Computed values

Boltzmann equation in PET-MAD, on a structure that the potential relaxed and DFT didn't gives orthorhombic RbLa₂AuTe₄ in No. 63 (temperature: 300) a Tr(κ_L)/3 at 300 K (BTE, ML interatomic potential) of 0.49 W m⁻¹ K⁻¹, a MLIP-BTE lattice thermal conductivity κ_L in the best-conducting direction at 300 K of 0.75 W m⁻¹ K⁻¹, a LTC in the most thermally resistive direction at 300 K from the phonon Boltzmann equation with MLIP force constants of 0.36 W m⁻¹ K⁻¹, a κ_L anisotropy (max/min) at 300 K from the phonon BTE with an ML potential of 2.09, an isotropic average of κ_l at 300 K in the absence of isotopic disorder (MLFF-based Boltzmann transport calculation) of 0.49 W m⁻¹ K⁻¹ and a mean relative phonon linewidth at 300 K (BTE, machine-learning potential) of 5.3 %.

Boltzmann equation in PET-MAD, on a structure that the potential relaxed and DFT didn't predicts that rhombohedral K₃RhCl₆ in No. 148 (temperature: 300) has a Tr(κ_L)/3 at 300 K (BTE, ML interatomic potential) of 0.47 W m⁻¹ K⁻¹, a MLIP-BTE lattice thermal conductivity κ_L in the best-conducting direction at 300 K of 0.51 W m⁻¹ K⁻¹, a LTC in the most thermally resistive direction at 300 K from the phonon Boltzmann equation with MLIP force constants of 0.45 W m⁻¹ K⁻¹, a κ_L anisotropy (max/min) at 300 K from the phonon BTE with an ML potential of 1.13, an isotropic average of κ_l at 300 K in the absence of isotopic disorder (MLFF-based Boltzmann transport calculation) of 0.47 W m⁻¹ K⁻¹ and a mean relative phonon linewidth at 300 K (BTE, machine-learning potential) of 7.2 %.

Boltzmann equation in PET-MAD, on a structure that the potential relaxed and DFT didn't predicts that La2ZnO2S2 in P42/nmc (temperature: 300) has a Tr(κ_L)/3 at 300 K (BTE, ML interatomic potential) of 7.26 W m⁻¹ K⁻¹, a MLIP-BTE lattice thermal conductivity κ_L in the best-conducting direction at 300 K of 9.42 W m⁻¹ K⁻¹, a LTC in the most thermally resistive direction at 300 K from the phonon Boltzmann equation with MLIP force constants of 2.95 W m⁻¹ K⁻¹, a κ_L anisotropy (max/min) at 300 K from the phonon BTE with an ML potential of 3.19, an isotropic average of κ_l at 300 K in the absence of isotopic disorder (MLFF-based Boltzmann transport calculation) of 7.35 W m⁻¹ K⁻¹ and a mean relative phonon linewidth at 300 K (BTE, machine-learning potential) of 1.6 %.

Boltzmann equation in PET-MAD, on a structure that the potential relaxed and DFT didn't predicts that orthorhombic LiMgVO₄ in No. 74 (temperature: 300) has a Tr(κ_L)/3 at 300 K (BTE, ML interatomic potential) of 4.24 W m⁻¹ K⁻¹, a MLIP-BTE lattice thermal conductivity κ_L in the best-conducting direction at 300 K of 5.14 W m⁻¹ K⁻¹, a LTC in the most thermally resistive direction at 300 K from the phonon Boltzmann equation with MLIP force constants of 3.10 W m⁻¹ K⁻¹, a κ_L anisotropy (max/min) at 300 K from the phonon BTE with an ML potential of 1.66, an isotropic average of κ_l at 300 K in the absence of isotopic disorder (MLFF-based Boltzmann transport calculation) of 4.26 W m⁻¹ K⁻¹ and a mean relative phonon linewidth at 300 K (BTE, machine-learning potential) of 5.5 %.

Boltzmann equation in PET-MAD, on a structure that the potential relaxed and DFT didn't gives tetragonal strontium molybdate (SrMoO₄) in No. 141 (temperature: 300) a Tr(κ_L)/3 at 300 K (BTE, ML interatomic potential) of 2.51 W m⁻¹ K⁻¹, a MLIP-BTE lattice thermal conductivity κ_L in the best-conducting direction at 300 K of 3.47 W m⁻¹ K⁻¹, a LTC in the most thermally resistive direction at 300 K from the phonon Boltzmann equation with MLIP force constants of 2.03 W m⁻¹ K⁻¹, a κ_L anisotropy (max/min) at 300 K from the phonon BTE with an ML potential of 1.71, an isotropic average of κ_l at 300 K in the absence of isotopic disorder (MLFF-based Boltzmann transport calculation) of 2.53 W m⁻¹ K⁻¹ and a mean relative phonon linewidth at 300 K (BTE, machine-learning potential) of 5.1 %. Experimentally, SrMoO4 (I41/a) has a thermal conductivity of 4.16 W/(m K) (along c, 295 K, quoted from Flournoy and Brixner 1965).

Boltzmann equation in PET-OMat, on a structure that the potential relaxed and DFT didn't gives trigonal SmMgCuAs₂ in No. 156 (temperature: 300) a Tr(κ_L)/3 at 300 K (BTE, ML interatomic potential) of 2.60 W m⁻¹ K⁻¹, a MLIP-BTE lattice thermal conductivity κ_L in the best-conducting direction at 300 K of 3.43 W m⁻¹ K⁻¹, a LTC in the most thermally resistive direction at 300 K from the phonon Boltzmann equation with MLIP force constants of 0.96 W m⁻¹ K⁻¹, a κ_L anisotropy (max/min) at 300 K from the phonon BTE with an ML potential of 3.59, an isotropic average of κ_l at 300 K in the absence of isotopic disorder (MLFF-based Boltzmann transport calculation) of 2.64 W m⁻¹ K⁻¹ and a mean relative phonon linewidth at 300 K (BTE, machine-learning potential) of 2.4 %.

Boltzmann equation in PET-MAD, on a structure that the potential relaxed and DFT didn't gives rhombohedral Li₂BeCl₄ in No. 148 (temperature: 300) a Tr(κ_L)/3 at 300 K (BTE, ML interatomic potential) of 0.61 W m⁻¹ K⁻¹, a MLIP-BTE lattice thermal conductivity κ_L in the best-conducting direction at 300 K of 0.73 W m⁻¹ K⁻¹, a LTC in the most thermally resistive direction at 300 K from the phonon Boltzmann equation with MLIP force constants of 0.55 W m⁻¹ K⁻¹, a κ_L anisotropy (max/min) at 300 K from the phonon BTE with an ML potential of 1.33, an isotropic average of κ_l at 300 K in the absence of isotopic disorder (MLFF-based Boltzmann transport calculation) of 0.61 W m⁻¹ K⁻¹ and a mean relative phonon linewidth at 300 K (BTE, machine-learning potential) of 6.6 %.

Boltzmann equation in PET-MAD, on a structure that the potential relaxed and DFT didn't gives monoclinic Na₅Mg₇Ag₂Sb₇ in No. 6 (temperature: 300) a Tr(κ_L)/3 at 300 K (BTE, ML interatomic potential) of 0.50 W m⁻¹ K⁻¹, a MLIP-BTE lattice thermal conductivity κ_L in the best-conducting direction at 300 K of 0.60 W m⁻¹ K⁻¹, a LTC in the most thermally resistive direction at 300 K from the phonon Boltzmann equation with MLIP force constants of 0.44 W m⁻¹ K⁻¹, a κ_L anisotropy (max/min) at 300 K from the phonon BTE with an ML potential of 1.35, an isotropic average of κ_l at 300 K in the absence of isotopic disorder (MLFF-based Boltzmann transport calculation) of 0.51 W m⁻¹ K⁻¹ and a mean relative phonon linewidth at 300 K (BTE, machine-learning potential) of 5.8 %.

Boltzmann equation in PET-MAD, on a structure that the potential relaxed and DFT didn't gives monoclinic CaRh₂O₄ in No. 10 (temperature: 300, grain: 20) a Tr(κ_L)/3 at 300 K (BTE, ML interatomic potential) of 25.28 W m⁻¹ K⁻¹, a MLIP-BTE lattice thermal conductivity κ_L in the best-conducting direction at 300 K of 39.74 W m⁻¹ K⁻¹, a LTC in the most thermally resistive direction at 300 K from the phonon Boltzmann equation with MLIP force constants of 8.52 W m⁻¹ K⁻¹, a κ_L anisotropy (max/min) at 300 K from the phonon BTE with an ML potential of 4.67, an isotropic average of κ_l at 300 K in the absence of isotopic disorder (MLFF-based Boltzmann transport calculation) of 25.59 W m⁻¹ K⁻¹ and a mean relative phonon linewidth at 300 K (BTE, machine-learning potential) of 0.7 %.

Boltzmann equation in PET-MAD, on a structure that the potential relaxed and DFT didn't gives orthorhombic lanthanum tungsten nitride (LaWN₃) in No. 33 (temperature: 300) a Tr(κ_L)/3 at 300 K (BTE, ML interatomic potential) of 3.68 W m⁻¹ K⁻¹, a MLIP-BTE lattice thermal conductivity κ_L in the best-conducting direction at 300 K of 4.24 W m⁻¹ K⁻¹, a LTC in the most thermally resistive direction at 300 K from the phonon Boltzmann equation with MLIP force constants of 2.58 W m⁻¹ K⁻¹, a κ_L anisotropy (max/min) at 300 K from the phonon BTE with an ML potential of 1.64, an isotropic average of κ_l at 300 K in the absence of isotopic disorder (MLFF-based Boltzmann transport calculation) of 3.69 W m⁻¹ K⁻¹ and a mean relative phonon linewidth at 300 K (BTE, machine-learning potential) of 2.9 %.

Boltzmann equation in PET-MAD, on a structure that the potential relaxed and DFT didn't predicts that BaCa3Bi2Te in P212121 (temperature: 300) has a Tr(κ_L)/3 at 300 K (BTE, ML interatomic potential) of 0.65 W m⁻¹ K⁻¹, a MLIP-BTE lattice thermal conductivity κ_L in the best-conducting direction at 300 K of 0.73 W m⁻¹ K⁻¹, a LTC in the most thermally resistive direction at 300 K from the phonon Boltzmann equation with MLIP force constants of 0.59 W m⁻¹ K⁻¹, a κ_L anisotropy (max/min) at 300 K from the phonon BTE with an ML potential of 1.24, an isotropic average of κ_l at 300 K in the absence of isotopic disorder (MLFF-based Boltzmann transport calculation) of 0.65 W m⁻¹ K⁻¹ and a mean relative phonon linewidth at 300 K (BTE, machine-learning potential) of 3.1 %.

Boltzmann equation in PET-OMat, on a structure that the potential relaxed and DFT didn't predicts that hexagonal SmThN₂Br in No. 186 (temperature: 300) has a Tr(κ_L)/3 at 300 K (BTE, ML interatomic potential) of 7.47 W m⁻¹ K⁻¹, a MLIP-BTE lattice thermal conductivity κ_L in the best-conducting direction at 300 K of 10.26 W m⁻¹ K⁻¹, a LTC in the most thermally resistive direction at 300 K from the phonon Boltzmann equation with MLIP force constants of 1.88 W m⁻¹ K⁻¹, a κ_L anisotropy (max/min) at 300 K from the phonon BTE with an ML potential of 5.46, an isotropic average of κ_l at 300 K in the absence of isotopic disorder (MLFF-based Boltzmann transport calculation) of 7.66 W m⁻¹ K⁻¹ and a mean relative phonon linewidth at 300 K (BTE, machine-learning potential) of 1.4 %.